{"formula": "ZrGeO4", "sg": "I41/amd", "case": "+1% biaxial strain in the (001) plane", "xc": "DFT (PBEsol)", "atomic volume [A^3/atom]": 11.9, "expt.": "unstrained ZrGeO4 (I41/a): volume = 10.41 Å³/atom (diffraction)"}
{"formula": "SnGeSeTe", "sg": "Pm", "xc": "MS1", "atomic volume [A^3/atom]": 27.7}
{"formula": "ScNi2P2", "sg": "I4/mmm", "xc": "SCAN", "remark": "doubtful: it includes the strain energy of another functional's geometry", "formation energy per atom [eV/atom]": -1.00}
{"formula": "Li-Ti-Rh-Sn compound LiTiRhSn", "sg": "F-43m", "xc": "DSH", "calculated lowest direct bandgap [eV]": 1.947}
{"formula": "potassium silver iridium chloride (K2AgIrCl6)", "sg": "P-3m1", "case": "under uniaxial strain of -0.5% in the [1-100] direction", "xc": "HSE06 hybrid DFT", "mean lateral strain ε_lat [%]": 0.126}
{"formula": "Cu2PS4", "sg": "I-42m", "case": "biaxially strained by -1.2% in the (001) plane", "xc": "SevenNet-l3i5 (machine-learned potential)", "strain-induced change in total energy [meV/atom]": 0.369, "average in-plane stress (tensile positive) [GPa]": -0.244}
{"formula": "lanthanum palladium gallium silicide (LaPdGaSi)", "sg": "R3m", "xc": "PET-OMAD-S (machine-learned potential)", "elastic modulus C44 [GPa]": 51.71, "ν_VRH": 0.336, "polycrystalline longitudinal sound velocity [km/s]": 4.421, "polycrystalline shear wave velocity [km/s]": 2.196, "elastic Debye temperature θD [K]": 270.8}
{"formula": "Na2RuBr6", "sg": "R-3", "xc": "HSE06 hybrid DFT", "largest atomic spin magnetic moment [μB]": 1.634}